DFT results

formula & symmetry & system & theory & remark & result & experiment \\
\hline
monoclinic ordered Ga$_{0.4}$Sc$_{0.6}$N & C2/m, No. 12 & (010) biaxial strain, ε$_∥$ = +3%, ε$_⊥$ = 0 & r²SCAN & doubtful: two programs disagree under PBEsol & strain-induced change in total energy 27.93 meV atom⁻¹ & - \\
TaMoPt8 & Cmmm & - & EAM (force field) & - & bulk modulus B 222 GPa & - \\
Sc5AuAg4 & P4/mmm & - & PET-OMat-S (machine-learned potential) & - & V/N 20.2 Å3/atom & - \\
hexagonal Ag$_9$InSn$_2$ & P-6m2, No. 187 & - & GGA-PBEsol & - & electronic density of states near the Fermi level (within about 0.4 eV) 0.303 states/eV per atom & - \\
tetragonal SrNbNO$_2$ & P4mm, No. 99 & - & vdW-DF & - & total-energy difference E − E_Ima2 20.80 meV atom⁻¹ & - \\
trigonal Ti$_3$MoSi$_2$ & P-3m1, No. 164 & - & r²SCAN & - & formation enthalpy -0.59 eV atom⁻¹ & - \\
rhombohedral RbZn$_4$P$_3$ & R-3m, No. 166 & - & HSE & doubtful: it includes the strain energy of another functional's geometry & formation enthalpy -0.36 eV atom⁻¹ & - \\
monoclinic Au$_2$CdSiSe$_3$Te & Cm, No. 8 & pressurized to 0.5 GPa & GGA-PBEsol & - & bulk modulus B 41 GPa & - \\
Ti5N4 & I4/m & on the lattice of Hf5N4 & r²SCAN & - & electronic density of states near the Fermi level (within about 0.2 eV) 0.504 states/eV per atom & - \\
tetragonal LaVNO & P4/mmm, No. 123 & - & HSE & - & net magnetic moment μ 0.00 μ_B/atom & - \\
tetragonal Ta$_2$Pd$_2$AlIn & P-4m2, No. 115 & - & r²SCAN+rVV10 & doubtful & CBM effective mass 0.37 m_e & - \\
orthorhombic Ta$_3$Ir$_2$PdGaAl$_2$ & Amm2, No. 38 & - & MS-PBEl & - & calculated band gap 0.00 eV & - \\
delafossite ScCuO$_2$ & R-3m, No. 166 & (0001) plane strained biaxially by +3% & GGA-PBEsol & - & strain-induced change in total energy 14.20 meV atom⁻¹; mean in-plane stress (negative in compression) 6.260 GPa & - \\
Fe5Sn7 & I4mm & - & GGA-PBEsol & - & electronic density of states near the Fermi level (within about 0.4 eV) 0.760 states/eV per atom; spin polarisation of the electronic states near the Fermi level -45.77 %; max. atomic spin moment m$_s$ 1.741 Bohr magnetons & - \\
trigonal RuCu$_2$ & P-3m1, No. 164 & - & WC & - & electronic density of states near the Fermi level (within about 0.2 eV) 0.857 states/eV per atom; average electron speed at the Fermi level 4.283 10⁵ m/s & - \\
rhombohedral CsPrS$_2$ & R-3m, No. 166 & - & GGA-PBEsol & - & V/N 30.0 Å3/atom & - \\
orthorhombic W$_3$Nb$_3$Pt$_2$ & Pmm2, No. 25 & - & HSE & - & calculated band gap 0.00 eV & - \\
triclinic In$_2$GaBNP$_3$ & P1, No. 1 & (010) plane strained biaxially by +1% & evGW@r²SCAN & - & calculated minimum vertical band gap 0.699 eV & - \\
monoclinic Cs$_3$RhF$_6$ & C2/m, No. 12 & uniaxial strain ε = -2% along [010] & HSE & - & calculated band gap 4.65 eV & - \\
Ba2LuWO6 & P4/mmm & -2% uniaxial strain along [100] & GGA-PBEsol & - & V/N 14.2 Å3/atom & - \\
monoclinic C$_3$H$_5$AuClN & P2$_1$/m, No. 11 & - & HSE06+D3 & - & a 4.442 Å; b 6.378 Å; unit-cell parameter c 10.06 Å; ρ 3.359 g/cc; mean nearest-neighbour distance 1.285 Å; ∠(a, c) of the conventional cell 93.78 ° & a = 4.463, b = 6.301, c = 10.063 Å (single crystal, 203 K, single-crystal X-ray diffraction, on the paper's own axes) \\
CdCN2 & R-3m & -1.6% biaxial strain in the (0001) plane & vdW-DF-cx & - & V/N 12.9 Å3/atom & unstrained CdCN2 (R-3m): volume 13.10 Å³/atom (diffraction) \\
trigonal CsMnFeO$_6$ & P-31c, No. 163 & - & TPSS & not the ground state & electronic density of states near the Fermi level (within about 0.4 eV) 0.299 states/eV per atom; spin polarisation of the electronic states near the Fermi level 48.31 %; max. atomic spin moment m$_s$ 2.004 Bohr magnetons & - \\
NaGaAs & C2/m & - & TM & - & electronic density of states near the Fermi level (within about 0.2 eV) 0.068 states/eV per atom & - \\